First-principles data

| crystal | symmetry | system | theory | calculated energy gap [eV] | experiment |
|---|---|---|---|---|---|
| BInN2 | P-4m2 | uniaxial ε_[001] = +3%, ε_⊥ = 0 | LDA+SOC | 0.6 | - |
| AgSn4 | I4/mmm | - | HSE | 0.0 | - |
| germanium monohydride (GeH) | R-3m | lattice parameters set to SiH values | MS0 | 2.1 | - |
| Al3GaN4 | Cm | - | ωB97X | 10.1 | Al0.75Ga0.25N (alloy, wurtzite, P63mc): band gap 5.25 eV (film, 300 K, deep-UV photoluminescence) |